Computed values

compound & symmetry & case & method & remark & result & experiment \\
\hline
monoclinic HfO2 & P21/c & -3.6% uniaxial strain along [100] & r2SCAN & - & a 4.910 Å; unit-cell parameter b 5.232 Å; c-axis lattice parameter 5.262 Å; crystallographic density D$_{x}$ 10.45 g cm⁻³; nearest-neighbor distance averaged over all atoms 2.053 Å; shortest bond length from O to its first coordination sphere 2.019 Å & HfO2 (P21/c): a = 5.116, b = 5.172, c = 5.295 Å (on the paper's own axes); unstrained HfO2 (monoclinic, baddeleyite type, P21/c): density 10.108 g/cm³ (298 K, X-ray density) \\
zinc cyanamide & I$\bar{4}$m2, no. 119 & - & r2SCAN-L & - & calculated E$_{gap}$ 2.97 eV & ZnCN2 (I-42d): band gap 4.32 eV (indirect gap) \\
Rb2K2BeP2 & R-3m & - & r2SCAN & - & enthalpy of formation -0.50 eV/atom & - \\
SrNiAlGe2 & I4mm & - & r2SCAN & - & crystallographic density D$_{x}$ 5.533 g cm⁻³; nearest-neighbor distance averaged over all atoms 2.574 Å; a 4.380 Å; c-axis lattice parameter 9.965 Å; mean Al-site bond distance (CN = 5) 2.639 Å & - \\
scandium monosulfide & P6$_{3}$/mmc, no. 194 & - & OFR2 & - & volume 17.7 Å³/atom & ScS (Fm-3m): volume 17.23 Å³/atom (diffraction) \\
Hg$_{3}$ZnS$_{3}$Te & Pm, no. 6 & - & LDA & doubtful: it includes the strain energy of another functional's geometry & enthalpy of formation -0.34 eV/atom & - \\
Pb$_{2}$TeSe$_{6}$ & C2/m, no. 12 & - & r2SCAN & doubtful: it includes the strain energy of another functional's geometry & enthalpy of formation -0.16 eV/atom & - \\
AuNiSb & F-43m & - & MS2 & - & enthalpy of formation -0.12 eV/atom & - \\
Na$_{2}$ZnO$_{2}$ & Ibam, no. 72 & - & evGW0@r2SCAN & - & calculated E$_{gap}$ 3.82 eV & - \\
LuInO3 & P21/m & on the lattice of LuYO3 & LMBJ & - & calculated E$_{gap}$ 3.43 eV & - \\
Sr$_{3}$Al$_{2}$As$_{4}$ & C2/c, no. 15 & (100)-plane biaxial strain: -0.75% & r2SCAN & - & E$_{strained}$ − E$_{unstrained}$ 0.997 meV atom⁻¹; mean in-plane stress σ$_{∥}$ (positive = tensile) -0.806 GPa & - \\
Ba$_{2}$IrCu & R3m, no. 160 & (0001)-plane biaxial strain: +0.75% & r2SCAN & - & lowest ω$_{opt}$(Γ) (< 0 if imaginary) 55.27 cm-1 & - \\
GdSnC & P4/nmm & - & PBEsol & - & crystallographic density D$_{x}$ 7.695 g cm⁻³; nearest-neighbor distance averaged over all atoms 2.572 Å; a 3.851 Å; c-axis lattice parameter 8.379 Å; mean C-site bond distance (CN = 4) 2.313 Å & - \\
Ta2Se3 & P21/m & +2.4% biaxial strain in the (100) plane & r2SCAN & - & volume 21.1 Å³/atom & - \\
HfNbZnIn & P4mm, no. 99 & - & PBEsol & - & volume 18.1 Å³/atom & - \\
Cd2SnPbSb4 & I-4 & - & PBEsol & - & electronic density of states near the Fermi level (within about 0.4 eV) 0.148 states/eV per atom; highest Γ-point phonon frequency of the simulation cell 172.7 cm-1; CdSnSb$_{2}$–CdPbSb$_{2}$ mixing energy (I$\bar{4}$2d endmembers as reference) 0.179 meV atom⁻¹ & - \\
BaSr$_{2}$ZrSn$_{2}$O$_{9}$ & P3m1, no. 156 & - & HSE06 & - & enthalpy of formation -2.64 eV/atom & - \\
SrMg$_{2}$O$_{3}$ & Immm, no. 71 & - & RPA@r2SCAN & - & enthalpy of formation -2.99 eV/atom & - \\
CsCl-type AlCo & - & - & r2SCAN & doubtful & a 2.823 Å; crystallographic density D$_{x}$ 6.339 g cm⁻³; nearest-neighbor distance averaged over all atoms 2.445 Å; Al–neighbour distance averaged over the 8 closest atoms 2.445 Å & a = 2.85 Å (CsCl type), density 6.14 g/cm³ (B2, from lattice parameters) \\
TiTa$_{2}$W$_{5}$ & I4/mmm, no. 139 & - & EAM (force field) & without LO-TO splitting & highest optical phonon frequency at Γ 288 cm-1 & - \\
Ti$_{2}$Mo$_{2}$Se$_{5}$Te$_{3}$ & P3m1, no. 156 & (0001)-plane biaxial strain: +3% & r2SCAN+rVV10 & - & lattice strain perpendicular to the (0001) planes -1.571 % & - \\
HgMg$_{3}$S$_{4}$ & P$\bar{4}$m2, no. 115 & - & rSCAN & - & enthalpy of formation -1.29 eV/atom & - \\
Ga$_{5}$PAs$_{2}$Sb$_{2}$ & Imm2, no. 44 & - & PBEsol & - & lowest ω$_{opt}$(Γ) (< 0 if imaginary) 50.42 cm-1; average lattice thermal conductivity at 300 K 17.25 W/(m K); mean κ$_{lat}$ of the monoisotopic crystal at T = 300 K 17.56 W/(m K) & - \\
Pb2Hg4Se3S3 & P1 & +3% biaxial strain in the (001) plane & PBEsol & - & volume 29.5 Å³/atom & - \\
Cu3AuN & Pm-3m & - & rev-vdW-DF2 & - & volume 12.3 Å³/atom & - \\
VInBiF$_{6}$ & P3, no. 143 & - & LDA & - & net magnetic moment μ 0.33 μB per atom & - \\
ZrInZn$_{2}$ & P4/mmm, no. 123 & - & PBEsol & - & electronic density of states near the Fermi level (within about 0.2 eV) 0.346 states/eV per atom; Voigt–Reuss–Hill shear modulus 64.93 GPa; Hill Young's modulus E$_{H}$ 161.4 GPa; c$_{11}$ 182.1 GPa; c$_{12}$ 71.24 GPa; c$_{13}$ 68.77 GPa & - \\
Ga$_{4}$S$_{4}$TeSe & Imm2, no. 44 & - & r2SCAN & - & volume 25.5 Å³/atom & - \\
Si$_{2}$SnGe & Cc, no. 9 & -2% uniaxial strain parallel to [001] & SevenNet-0 (machine-learned potential) & without LO-TO splitting & highest optical phonon frequency at Γ 438 cm-1 & - \\
Li$_{2}$MgBr$_{2}$Cl$_{2}$ & Cmmm, no. 65 & - & r2SCAN+D3(BJ)-ATM & - & electron effective mass 0.34 mₑ & - \\
digallium pentatelluride & I4/m, no. 87 & +2.25% uniaxial strain parallel to [100] & HSE06 & - & calculated E$_{g}$^dir 1.763 eV; E$_{strained}$ − E$_{unstrained}$ 1.691 meV atom⁻¹; axial stress under uniaxial loading (tensile positive) 0.713 GPa & Ga2Te5 (I4/m): smallest direct gap 1.36 eV (film, optical absorption corrected for scattering) \\
Pb$_{2}$SSe & I4$_{1}$/amd, no. 141 & at 2 GPa & r2SCAN+SOC & - & volume 27.0 Å³/atom & - \\